Computed values

We ran r2SCAN meta-GGA on LiNiAs [Pnma] and found that its minimum optical vibrational frequency is 85 cm⁻¹, its highest Γ-point phonon frequency without LO–TO splitting is 363 cm⁻¹ and its rms vibrational wavenumber is 237 cm⁻¹.
We ran r2SCAN meta-GGA on WO2 [I4_1/amd] and found that its formation energy is -1.88 eV per atom. As measured, WO2 (P21/c) has a formation enthalpy of -589.5 kJ/mol, or -2.037 eV/atom (298.15 K).
When PbHfO3 [R3c] (start: r²SCAN) is calculated with G0W0@r²SCAN, the minimum direct gap from r²SCAN-based G₀W₀ is 4.44 eV and the minimum direct gap minus fundamental gap from G0W0 on top of r2SCAN is 0.00 eV. When PbHfO3 (perovskite, Pbam) is measured, the band gap is 3.4 eV (optical measurement).
We ran r²SCAN+rVV10 on Li2SiS3 [Cmc2_1] and found that its frequency of the softest optical mode at the Brillouin-zone center is 92 cm⁻¹, its maximum zone-center phonon frequency with LO-TO splitting is 640 cm⁻¹ and its mean polar phonon frequency is 326 cm⁻¹.